PBE gives HoFeGa3 in P4/mmm a cell length a of 6.348 Å and a unit-cell parameter c of 6.316 Å.
PBE gives GeSi$_2$N$_4$ in No. 122 a cell length a of 6.587 Å, a unit-cell parameter c of 6.683 Å, a crystal density of 4.234 g/cm^3 and a mean nearest-neighbour distance of 1.769 Å.
PBEsol gives GaAl7N8 in Cm a cell length a of 10.03 Å, a lattice parameter b of 6.242 Å, a unit-cell parameter c of 5.406 Å, a crystal density of 3.638 g/cm^3, a mean nearest-neighbour distance of 1.894 Å and an angle β between the conventional lattice vectors a and c of 90.01 °.
PBE predicts that BaSrCa2Ti4O12 in I4/mmm (+3% biaxial strain in the (001) plane) has a cell length a of 5.729 Å, a unit-cell parameter c of 15.44 Å, a crystal density of 4.511 g/cm^3, a mean nearest-neighbour distance of 2.125 Å, a shortest Ti–X distance (X in the first shell) of 1.892 Å and a distance from Ti to its farthest first-shell neighbor of 2.026 Å.
PBEsol predicts that VPO$_5$ (vanadyl phosphate) in No. 12 has a cell length a of 8.893 Å, a lattice parameter b of 6.203 Å, a unit-cell parameter c of 6.202 Å, a crystal density of 3.249 g/cm^3, a mean nearest-neighbour distance of 1.551 Å and an angle β between the conventional lattice vectors a and c of 104.7 °.
PBE+D3(BJ) predicts that MoSeTe in No. 186 (-0.8% (0001) biaxial strain) has a cell length a of 3.353 Å, a unit-cell parameter c of 13.19 Å, a crystal density of 7.824 g/cm^3, a mean nearest-neighbour distance of 2.588 Å, a shortest Mo–X distance (X in the first shell) of 2.530 Å and a distance from Mo to its farthest first-shell neighbor of 2.702 Å.
rev-vdW-DF2 predicts that Cu$_3$CdS$_4$ in No. 99 has a cell length a of 6.406 Å, a unit-cell parameter c of 3.725 Å, a crystal density of 4.685 g/cm^3 and a mean nearest-neighbour distance of 2.352 Å.
LDA predicts that Cu$_5$Ni$_2$ in No. 166 has a cell length a of 2.464 Å, a unit-cell parameter c of 42.47 Å, a crystal density of 9.709 g/cm^3, a mean nearest-neighbour distance of 2.455 Å, a shortest Cu–X distance (X in the first shell) of 2.453 Å and a distance from Cu to its farthest first-shell neighbor of 2.499 Å.
PBEsol gives FePdLaGe$_2$ in No. 22 a cell length a of 5.980 Å, a lattice parameter b of 5.998 Å, a unit-cell parameter c of 10.17 Å, a crystal density of 8.128 g/cm^3, a mean nearest-neighbour distance of 2.616 Å and a shortest Ge–X distance (X in the first shell) of 2.455 Å.
Experimentally, unstrained KMgSb (P4/nmm) has a = 4.812, c = 8.202 Å. PBE gives KMgSb in P4/nmm (-2% biaxial strain in the (001) plane) a cell length a of 4.745 Å, a unit-cell parameter c of 8.471 Å, a crystal density of 3.225 g/cm^3, a mean nearest-neighbour distance of 3.147 Å, a shortest K–X distance (X in the first shell) of 3.588 Å and a distance from K to its farthest first-shell neighbor of 3.812 Å.
In experiments on CuInSe2 (chalcopyrite, I-42d) at ambient pressure, a = 5.789, c = 11.612 Å (298 K) and the density is 5.77 g/cm³. PBE gives chalcopyrite copper indium diselenide in No. 122 (1 GPa) a cell length a of 5.833 Å, a unit-cell parameter c of 11.74 Å, a crystal density of 5.591 g/cm^3, a mean nearest-neighbour distance of 2.482 Å, a shortest Se–X distance (X in the first shell) of 2.428 Å and a distance from Se to its farthest first-shell neighbor of 2.644 Å.
PBEsol predicts that Al$_7$N$_2$P$_3$As$_2$ in No. 44 (ε_[001] = +1%, uniaxial) has a cell length a of 3.703 Å, a lattice parameter b of 3.705 Å, a unit-cell parameter c of 35.86 Å, a crystal density of 3.104 g/cm^3, a mean nearest-neighbour distance of 2.212 Å and a shortest N–X distance (X in the first shell) of 2.021 Å.
In the lab, PbTiO3 (P4mm) at ambient pressure shows a density of 7.94 g/cm³. In the lab, PbTiO3 (cubic perovskite, Pm-3m) at ambient pressure shows a = 3.961 Å. r2SCAN predicts that cubic lead titanate (4 GPa) has a cell length a of 3.914 Å, a crystal density of 8.396 g/cm^3, a mean nearest-neighbour distance of 2.119 Å, a shortest O–X distance (X in the first shell) of 1.957 Å, a distance from O to its farthest first-shell neighbor of 1.957 Å and a volume change of -1.973 %.
PBEsol gives HfSnGe2O8 in Cmm2 a cell length a of 6.498 Å, a lattice parameter b of 6.537 Å, a unit-cell parameter c of 6.124 Å, a crystal density of 7.281 g/cm^3, a mean nearest-neighbour distance of 1.930 Å and a shortest Ge–X distance (X in the first shell) of 1.899 Å.
In the lab, unstrained PdTiGe (P-62m) shows a = 6.603, c = 3.7 Å (X-ray diffraction). PBE predicts that PdTiGe in No. 189 (-1% (0001) biaxial strain) has a cell length a of 6.583 Å, a unit-cell parameter c of 3.775 Å, a crystal density of 7.980 g/cm^3, a mean nearest-neighbour distance of 2.569 Å, a shortest Pd–X distance (X in the first shell) of 2.481 Å and a distance from Pd to its farthest first-shell neighbor of 2.538 Å.
Experimentally, unstrained Ba4Sb2O (I4/mmm) has a = 5.116, c = 17.946 Å (diffraction). r2SCAN gives anti-K2NiF4-type Ba$_4$Sb$_2$O (ε_[110] = +3%, uniaxial) a cell length a of 5.338 Å, a unit-cell parameter c of 18.22 Å, a crystal density of 5.179 g/cm^3, a mean nearest-neighbour distance of 3.032 Å, a shortest O–X distance (X in the first shell) of 2.669 Å and a distance from O to its farthest first-shell neighbor of 2.669 Å.
PBE gives ordered AgCl$_{0.5}$Br$_{0.5}$ in No. 166 (+3% (0001) biaxial strain) a cell length a of 4.176 Å, a unit-cell parameter c of 18.90 Å, a crystal density of 5.779 g/cm^3, a mean nearest-neighbour distance of 2.864 Å, a shortest Cl–X distance (X in the first shell) of 2.847 Å and a distance from Cl to its farthest first-shell neighbor of 2.847 Å.
PBE predicts that Ga$_2$NAs in No. 156 has a cell length a of 3.645 Å, a unit-cell parameter c of 24.14 Å, a crystal density of 5.462 g/cm^3 and a mean nearest-neighbour distance of 2.140 Å.
PBE gives ScZrCoGe4 in Cmcm a cell length a of 3.842 Å, a lattice parameter b of 32.93 Å and a unit-cell parameter c of 3.822 Å.
PBEsol predicts that Na3Cl2Br in P-6m2 has a cell length a of 3.944 Å, a unit-cell parameter c of 10.51 Å, a crystal density of 2.578 g/cm^3, a mean nearest-neighbour distance of 2.848 Å, a shortest Cl–X distance (X in the first shell) of 2.823 Å and a distance from Cl to its farthest first-shell neighbor of 2.879 Å.
r2SCAN gives Hf$_3$PbBa$_2$O$_9$ in No. 123 (5 GPa) a cell length a of 4.113 Å, a unit-cell parameter c of 12.33 Å, a crystal density of 9.243 g/cm^3, a mean nearest-neighbour distance of 2.222 Å and an average Hf-site bond length (6 nearest neighbors) of 2.056 Å.
PBEsol gives ordered Hf$_{0.5}$Zr$_{0.5}$O$_2$ in No. 4 a cell length a of 5.113 Å, a lattice parameter b of 5.194 Å, a unit-cell parameter c of 5.279 Å, a crystal density of 8.018 g/cm^3, a mean nearest-neighbour distance of 2.078 Å and an angle β between the conventional lattice vectors a and c of 99.58 °.
PBEsol gives In$_2$CuAuO$_4$ in No. 12 a cell length a of 12.09 Å, a lattice parameter b of 3.316 Å, a unit-cell parameter c of 5.715 Å, a crystal density of 8.129 g/cm^3, a mean nearest-neighbour distance of 1.992 Å and an angle β between the conventional lattice vectors a and c of 98.82 °.
PBE predicts that SnPbMg$_2$Li$_4$ in No. 166 (ε_[0001] = -3%, uniaxial) has a cell length a of 4.777 Å, a unit-cell parameter c of 22.68 Å, a crystal density of 4.471 g/cm^3, a mean nearest-neighbour distance of 2.816 Å, a shortest Li–X distance (X in the first shell) of 2.810 Å and a distance from Li to its farthest first-shell neighbor of 2.922 Å.